Simulation summary

Janus SSeSn, 2D form, 3-layer stack by r2SCAN+D3(BJ) (remark: doubtful) => ionization potential 5.98 eV
Pt4Ni4Ge3Si5 in Pm by r2SCAN => near-Fermi-level density of states (DOS, window half-width ≈ 0.4 eV) 0.277 states/eV per atom
orthorhombic NbO8Ta2W in Pmmm by CHGNet 0.3.0 (machine-learned potential) (remark: doubtful: it relaxed to a cell whose proportions differ from the given one's by over 8%) => cell volume per atom 12.4 Å³ per atom
tetragonal HfO6Pb2Ti in P4mm, neutral vacant Hf site, pure-element reservoirs, 40-atom supercell by SevenNet-l3i5 (machine-learned potential) => energy of formation 13.14 eV
HfRu2IrO8 in Immm, N substituting for O (next to 1 Hf and 2 Ru), 1 in 16 by MACE-MPA-0 (machine-learned potential) => substitution energy 3.47 eV
monoclinic ordered In0.75Ga0.25Se in Cm by CHGNet 0.3.0+D3(BJ) (machine-learned potential) => cell volume per atom 27.6 Å³ per atom
(11-20) rhombohedral Cd4SSeTe2 surface in R3m, 11.0 Å thick by HSE06 => electron affinity χ 3.94 eV
W3MoSi8 in Immm, (010) surface, 3.9 Å film by PBEsol => surface energy per unit area 2.68 J m⁻²
trigonal Hg2MgS3 in P3m1 by HSE06@PBE => computed smallest direct gap 1.151 eV
(100) tetragonal AlAs2Ga2P surface in I-4m2, 7.9 Å thick by revPBE+D3 (remark: doubtful: it includes the strain energy of another functional's geometry) => surface energy per unit area 0.93 J m⁻²
cuprite (dicopper oxide), (111) surface, 7.4 Å thick by PBE => ionization potential 4.87 eV; vs observed: ionisation energy 5.78 eV ((111) face, 90 K, 6 eV laser photoemission)
α-LiGaO2 in R-3m, (11-20) surface, 5.8 Å film by WC => electron affinity χ 3.45 eV